First-principles data

Crystal  Space group  System  Theory  Calculated E_gap [eV]  measured
CdCl2-type NiCl2  R-3m  two-dimensional (2D) nanosheet, layer count 1  LDA  0.70  bulk NiCl2 (R-3m): band gap 4.7 eV (single crystal, 100 K, photoconductivity)